According to MACE-MPA-0 (machine-learned potential), monoclinic TiY3O6 (Cm, No. 8) has a frequency of the lowest Γ-point optical mode (negative values denote imaginary frequencies) of 84.76 cm^-1.
According to GLLB-SC, rhombohedral AlBAs2 (R3m, No. 160) ([1-100] axis strained uniaxially by +3.6%) has a conduction-band effective mass of 0.09 m₀.
At the DFT (PBEsol) level, trigonal Al6NiCoRu (P-3m1, No. 164) (0% unlike-species pairs, P-3m1 ordering) shows a density of states within about 0.4 eV of the Fermi energy of 0.512 states/eV per atom and an E − E(P3m1 ordering) of -1.305 meV atom⁻¹.
According to LAK, Ti3PdSi4 (Pm) (+2% biaxial strain in the (001) plane) has a density of states within about 0.2 eV of the Fermi energy of 0.562 states/eV per atom.
According to DFT (PBEsol), tetragonal CuRu2Ti (P4/mmm, No. 123) has a calculated energy gap of 0.0 eV.
At the DFT-LDA level, anatase TiO2 shows a mean atomic volume of 11 Å3/atom. As measured, it has a volume of 11.17 Å³/atom (diffraction).
At the PET-OMAD-S (machine-learned potential) level, pyrite-type OsSe2 shows a frequency of the lowest Γ-point optical mode (negative values denote imaginary frequencies) of 111.6 cm^-1.
At the DFT-LDA level, rhombohedral ordered Mg0.5Zn0.5O (R3m, No. 160) (ε = +2.4% along [11-20], all other strain components zero) shows a strain energy of 4.600 meV atom⁻¹ and a uniaxial stress (tension positive) of 5.183 GPa.